DFT results

## trigonal TaTiSi₂C₄ [P3m1, trigonal]
HSEsol results
elastic constant C33: 390.4 GPa
elastic constant C44: 49.68 GPa
Poisson's ratio (Hill average): 0.318
longitudinal speed of sound in a polycrystal: 7.535 km/s
transverse speed of sound in a polycrystal: 3.889 km/s
elastic Debye temperature: 569.8 K

## orthorhombic Mg₂ZnO₃ [Immm, orthorhombic], [010]–[100] shear strain: +3.6%
HSE06 results
calculated band gap: 4.71 eV

## Sr2HgO2Br2 [C2/m]
WC results
lowest optical phonon at the zone centre (negative if imaginary): 63.34 cm⁻¹

## monoclinic AlInNb₂O₈ [P2, monoclinic]
r²SCAN results
calculated band gap: 3.71 eV

## tetragonal Sr₂LuAgF₈ [I4/mmm, tetragonal]
r²SCAN results
mean electron effective mass: 0.58 m_e

## BaS3 [Aea2]
PBEsol results
remark: doubtful
static dielectric constant: 9.8

## orthorhombic Ga₃AlAs₂Sb₂ [Pmm2, orthorhombic]
PBEsol results
shear modulus (Hill average): 33.46 GPa
Young's modulus (Hill average): 84.38 GPa
Poisson's ratio (Hill average): 0.261
Vickers hardness (empirical estimate): 5.052 GPa
longitudinal speed of sound in a polycrystal: 4.504 km/s
transverse speed of sound in a polycrystal: 2.562 km/s

## trigonal Pd₂AuSn₂ [P3m1, trigonal], external pressure of 3 GPa
PET-OMat-S (machine-learned potential) results
volume: 19.6 Å³/atom

## cubic TaRuCu₄ [F4̄3m, cubic]
HSE06 results
lowest optical phonon at the zone centre (negative if imaginary): 104.0 cm⁻¹

## SiGe [P-6m2], at 6 GPa
r²SCAN results
volume: 20.0 Å³/atom

## FeSi-type RuSi [P213], +1% uniaxial strain along [110]
PBEsol results
remark: without LO-TO splitting
highest zone-center phonon frequency: 447 cm-1

## orthorhombic PtCuAl [Ama2, orthorhombic]
r²SCAN results
phonon-limited resistivity at 300 K: 9.6 μΩ cm

## NaRa2O6I [Fm-3m]
r2SCAN+D3(BJ) results
calculated band gap: 3.09 eV

## tetragonal Y₃Zn₂Ga [P4/mmm, tetragonal]
PET-OMat-S (machine-learned potential) results
remark: without LO-TO splitting
highest zone-center phonon frequency: 152 cm-1

## trigonal silver fulminate (AgNCO)
PET-MAD-S 1.6 (machine-learned potential) results
volume: 16.7 Å³/atom
measured: volume 16.27 Å³/atom (diffraction)

## trigonal In₃NAsSb [P3m1, trigonal], -0.5% uniaxial deformation along [11̄00]
HSE12 results
density of states within about 0.2 eV of the Fermi level: 0.127 states/eV per atom